Calculated properties

Compound  Symmetry  Case  Method  Remark  Result  lab value
hexagonal niobium diboride  -  dilute Ta solute  r²SCAN  -  solution energy of Ta -1.20 eV; Ta dissolution enthalpy under solute-saturated conditions 0.19 eV; V(cell with one Ta solute) − V(pristine cell) -0.4 Å³  -
Mg15 O48 Si16 Zr1  No. 35  -  r²SCAN  -  heat of formation -2.8 eV per atom  -
F1 Mn16 O31  No. 42  -  r2SCAN+U  -  atomic volume 9 Å3/atom  -
Cu3 Na1 Se2  No. 12  -  r2SCAN+rVV10  -  calculated electronic band gap 0.1 eV  -
CuGaSnS4  I-4  (100) surface  HSE06, as a correction to r2SCAN+rVV10  a learned potential puts a cut that couldn't be used 0.06 J/m² lower  HSE06 ionization potential of the most stable surface 6.68 eV; EA (HSE06) 4.37 eV  -
Ba2 N8 Si5  No. 31  -  HSE06  -  heat of formation -1.2 eV per atom  -
WSi2O6  C2/c  -  r2SCAN+U  the magnetic order is undecided  magnetization M 0.2 μB per atom  -
Y2Bi2As2Se3  P-3m1  -  HSE06  -  calculated electronic band gap 0.8 eV  -
Ge1 O5 P1 V1  No. 2  -  r2SCAN+U  -  bulk modulus 43 GPa  -
rhombohedral K2Sn2O3  No. 166  -  HSE06  -  calculated minimum vertical gap between the valence and conduction bands 1.74 eV  -
Cu2O  Pn-3m  -  r2SCAN+U  -  bulk modulus 120 GPa  bulk modulus 110 GPa (cuprite, low-temperature limit)
Ca6SiO8  Fm-3m  -  HSE06  -  calculated minimum vertical gap between the valence and conduction bands 4.51 eV; volumetric mass density 3.25 g cm⁻³; energy above the lowest-energy combination of other phases 157 meV per atom  -
Ni2 Si1 Y1  No. 62  (201) slab, without spin polarization  PBEsol  -  work function φ 3.8 eV  -
Cu8In7RhSe8S8  C2  (021) surface  r²SCAN  -  specific surface energy 0.5 J m-2  -
CsHgScTe3  Cmcm  -  r²SCAN  -  atomic volume 36 Å3/atom  -
B4 Os5 Sc2  No. 55  -  r²SCAN  -  atomic volume 12 Å3/atom  -
Cr1 In1 O3  No. 161  -  r2SCAN+rVV10  -  largest local moment 2.41 Bohr magnetons; saturation magnetisation μ_0M_s 0.00 T; energy gain of the FM state over the most stable alternative spin configuration -2 meV per magnetic atom  Cr1 In1 O3 (Pnma): ordered moment 2.5 μB (for Cr, at 1.5 K, by neutron diffraction, on a polycrystal)
Cu1 In1 Mg1 Te3  No. 20  -  r2SCAN+rVV10  -  heat of formation -0.5 eV per atom  -
In2 N1 Zr4  No. 141  point defect V_N^0  r²SCAN  -  net magnetic moment of the vacancy supercell relative to the pristine supercell 0.00 Bohr magnetons  -
Cd2 Cu2 In1  No. 164  (01-11) slab  r²SCAN  -  work function φ 4.0 eV  -
Sb1 Tb1 Te3  No. 160  point defect V_Sb^0  r2SCAN+rVV10  4f moments left out  net magnetic moment of the vacancy supercell relative to the pristine supercell 0.00 Bohr magnetons  -
Si4 Ta3 Y2  No. 14  -  r²SCAN  -  bulk modulus 157 GPa  -
C1 Cl1 Gd1 N2  No. 11  -  r²SCAN  -  largest local moment 6.91 Bohr magnetons; saturation magnetisation μ_0M_s 0.00 T; energy gain of the FM state over the most stable alternative spin configuration -1 meV per magnetic atom  -
Ge1 P4 Sn1 Zn2  No. 82  -  r2SCAN+rVV10  -  heat of formation -0.3 eV per atom  -
F30 Mo1 O6 Te6  No. 2  -  r2SCAN+D4  -  bulk modulus 13 GPa  -
Ge1 O36 Pt17  No. 164  -  optB86b-vdW  -  magnetization M 0.0 μB per atom  -
Ba3Ti4O9  C2  -  r2SCAN+U  -  atomic volume 14 Å3/atom  -
AgIr7N16  P1  -  r²SCAN  -  bulk modulus 312 GPa  -
LiTlTe2  I-42d  -  r2SCAN+rVV10  -  volumetric mass density 5.76 g cm⁻³; energy above the lowest-energy combination of other phases 67 meV per atom; atomisation energy per atom 2.76 eV per atom  -
Sc5Rh2In4  Pbam  (041) surface  r²SCAN  -  work function φ 3.8 eV  -
Ba8W7MoN24  P1  -  HSE06  -  heat of formation -0.6 eV per atom  -
Nb1 Te5  No. 11  -  r2SCAN+D4  -  atomic volume 33 Å3/atom  -